Calculations on ThRh$_2$ (P6$_3$/mmc, No. 194) (at 3 GPa) with r²SCAN (remark: without LO-TO splitting) yield a top zone-centre optical mode of 153 1/cm.
Calculations on ordered AlSe$_{0.5}$S$_{0.5}$ (P$\bar{6}$m2, No. 187) with rev-vdW-DF2 (remark: without LO-TO splitting) yield a top zone-centre optical mode of 476 1/cm.
Calculations on ordered W$_{0.75}$Mo$_{0.25}$O$_3$ (I4mm, No. 107) with PET-OMAD-S (machine-learned potential) (remark: without LO-TO splitting) yield a top zone-centre optical mode of 1027 1/cm.
Calculations on Ca$_3$Ag$_3$PBi$_2$ (P$\bar{6}$, No. 174) with r2SCAN+D3(BJ) (remark: without LO-TO splitting) yield a top zone-centre optical mode of 245 1/cm.
With PET-OMAD-S (machine-learned potential), we obtain for Nb$_2$TiRe (P2/m, No. 10) (remark: without LO-TO splitting) a top zone-centre optical mode of 241 1/cm.
With PET-OMat-S+D3(BJ) (machine-learned potential), we obtain for ZnCdIn4Se8 (C2) (remark: without LO-TO splitting) a top zone-centre optical mode of 219 1/cm.
Calculations on In2BP3 (P3m1) with MACE-MPA-0 (machine-learned potential) (remark: without LO-TO splitting) yield a top zone-centre optical mode of 598 1/cm.
With PW91, we obtain for a sheet of GeSe (remark: without LO-TO splitting) a top zone-centre optical mode of 223 1/cm.
With MACE-MPA-0 (machine-learned potential), we obtain for LaGd$_3$S$_6$ (P3m1, No. 156) (remark: without LO-TO splitting) a top zone-centre optical mode of 273 1/cm.
With PET-OMAD-S (machine-learned potential), we obtain for ordered In$_{0.5}$Ga$_{0.5}$Sb (P3m1, No. 156) (remark: without LO-TO splitting) a top zone-centre optical mode of 197 1/cm.
Calculations on ordered Cd$_{0.5}$Hg$_{0.5}$S (P3m1, No. 156) with GGA-PBE (remark: without LO-TO splitting) yield a top zone-centre optical mode of 274 1/cm.
With r²SCAN, we obtain for a freestanding sheet of NbSSe (+2% biaxial strain in its plane) (remark: without LO-TO splitting) a top zone-centre optical mode of 356 1/cm.
With MACE-MPA-0 (machine-learned potential), we obtain for Ni5Pd3 (I4/mmm) (remark: without LO-TO splitting) a top zone-centre optical mode of 267 1/cm.
With GGA-PBE, we obtain for Cs$_2$SiF$_6$ (Fm$\bar{3}$m, No. 225) (remark: without LO-TO splitting) a top zone-centre optical mode of 682 1/cm. Measurements on it find a highest zone-centre phonon of 723 cm⁻¹ (powder, infrared absorption in Nujol mull).
Calculations on CoRuAl (F$\bar{4}$3m, No. 216) with GGA-PBEsol (remark: without LO-TO splitting) yield a top zone-centre optical mode of 316 1/cm.
Calculations on ScPdSn (F$\bar{4}$3m, No. 216) with GGA-PBEsol (remark: without LO-TO splitting) yield a top zone-centre optical mode of 210 1/cm.
With GGA-PBE, we obtain for a freestanding sheet of AgBP$_2$S$_6$ (+0.75% biaxial strain in its plane) (remark: without LO-TO splitting) a top zone-centre optical mode of 656 1/cm.
Calculations on orthorhombic perovskite BaTiO$_3$ (+1.5% biaxial strain in the (001) plane) with GGA-PBE (remark: without LO-TO splitting) yield a top zone-centre optical mode of 545 1/cm. When unstrained BaTiO3 (Amm2) is measured, the highest zone-centre phonon is 532 cm⁻¹ (Raman scattering).
With r²SCAN, we obtain for Cu$_2$InAlO$_4$ (P$\bar{3}$m1, No. 164) (remark: without LO-TO splitting) a top zone-centre optical mode of 762 1/cm.
Calculations on In$_2$Ga$_4$AlP$_7$ (Imm2, No. 44) with GFN1-xTB (tight binding) (remark: without LO-TO splitting) yield a top zone-centre optical mode of 395 1/cm.
Calculations on CuPt-type In$_{0.5}$Ga$_{0.5}$P with PET-OMAD-S (machine-learned potential) (remark: without LO-TO splitting) yield a top zone-centre optical mode of 344 1/cm. When In0.5Ga0.5P (alloy, F-43m) is measured, the highest zone-centre phonon is 372 cm⁻¹ (infrared transmission).
Calculations on Ta3Se8 (R-3) with MACE-MPA-0 (machine-learned potential) (remark: without LO-TO splitting) yield a top zone-centre optical mode of 225 1/cm.
With GGA-PBEsol, we obtain for zincblende ZnO (-4.5% biaxial strain in the (110) plane) (remark: without LO-TO splitting) a top zone-centre optical mode of 438 1/cm. Experiment gives unstrained ZnO (P63mc) a highest zone-centre phonon of 551.7 cm⁻¹ (single crystal, 10 K, inelastic neutron scattering).
With PBE+D3(BJ), we obtain for SSb2SeTe (R3m) (-0.75% biaxial strain in the (0001) plane) (remark: without LO-TO splitting) a top zone-centre optical mode of 215 1/cm.